rutile-type iridium oxide, [001] axis strained uniaxially by -2%
functional: r2SCAN
mean transverse normal strain: 0.723 %

cubic perovskite BaFeO$_3$
functional: MACE-MPA-0 (machine-learned potential)
mean atomic volume: 13.1 Å3/atom
measured: BaFeO3 (R3m): volume = 13.08 Å³/atom (293 K, diffraction)

TaNbVN$_3$ (space group P3m1), [1$\bar{1}$00] axis strained uniaxially by -1%
functional: LDA
mean atomic volume: 9.7 Å3/atom

In$_3$AlGa$_2$P$_6$ (space group P31m)
functional: PET-OMat-S (machine-learned potential)
bulk modulus B$_0$: 67 GPa

Sr2HfRuO6 (space group C2/m), +1% biaxial strain in the (100) plane, other dimensions held
functional: PBEsol
density of states within about 0.2 eV of the Fermi energy: 0.273 states/eV per atom
spin polarization around the Fermi energy: -94.15 %
maximum local spin moment: 1.385 μB
E$_{strain}$: 3.275 meV per atom
average in-plane normal stress (+ tensile, − compressive): 4.416 GPa

SnSi$_3$C$_4$ (space group Pmm2)
functional: GFN1-xTB (tight binding)
electron band mass: 0.41 mₑ

RuBi2FeO6 (space group R3)
functional: PET-OMat-S (machine-learned potential)
mean atomic volume: 13.2 Å3/atom

tungsten disulfide (space group P6$_3$/mmc)
functional: LDA+SOC
mean atomic volume: 17.1 Å3/atom
measured: volume = 17.68 Å³/atom (diffraction)

Ti$_6$O (space group P$\bar{3}$1m)
functional: WC
formation enthalpy: -0.89 eV/atom

Y2InGa3N6 (space group P31m), -3% biaxial strain in the (0001) plane
functional: PBEsol
calculated minimum direct band gap: 1.554 eV

Ni$_2$HgSn (space group P6mm)
functional: PET-OMat-S (machine-learned potential)
formation enthalpy: -0.07 eV/atom

YSc2Ga3N6 (space group C2), +0.5% biaxial strain in the (010) plane
functional: PET-OMat-S+D3(BJ) (machine-learned potential)
mean atomic volume: 11.1 Å3/atom

Al$_4$Se$_3$S (space group P3m1)
functional: r2SCAN+D4
electron band mass: 0.49 mₑ

Ti$_2$GeSi$_3$ (space group P2/c)
functional: PET-OMAD-S (machine-learned potential)
mean atomic volume: 14.2 Å3/atom

Hg$_8$Te$_3$Se$_2$S$_3$ (space group P4mm)
functional: SevenNet-0 (machine-learned potential)
lowest ω$_{opt}$(Γ) (< 0 if imaginary): -46.11 cm-1

In$_2$Ga$_5$P$_7$ (space group R3m)
functional: PET-OMAD-S+D3(BJ) (machine-learned potential)
lowest ω$_{opt}$(Γ) (< 0 if imaginary): 33.90 cm-1